compound; symmetry; case; lab value; theory; V/N [Å³/atom]
HfNbAlC; P-3m1; +3% uniaxial strain along [0001]; -; DFT-PBEsol; 15.5
L21 Ni2MnGa; -; -0.75% [111] uniaxial strain; -; DFT-PBEsol; 11.6
Ba3HfTi2O9; Pmm2, orthorhombic; +0.8% [010] uniaxial strain; -; DFT-r2SCAN; 13.5
red copper oxide (Cu2O); Pn-3m, cubic; +3% [111] uniaxial strain; unstrained Cu2O (Pn-3m): volume 12.97 Å³/atom (diffraction); DFT-PBE; 13.4
Y2InGaS6; P-6m2, hexagonal; -; -; DFT-PBEsol; 23.2
Cd4SnSiO8; I-4, tetragonal; -0.75% [001] uniaxial strain; -; DFT-PBEsol; 14.5
BaSnN2C2S2Cl2; Pm, monoclinic; +0.8% (001) biaxial strain; -; PET-OMat-S (machine-learned potential); 23.7
YRh3C; Pm-3m, cubic; -1.5% [111] uniaxial strain; -; r²SCAN+D3(BJ); 14.1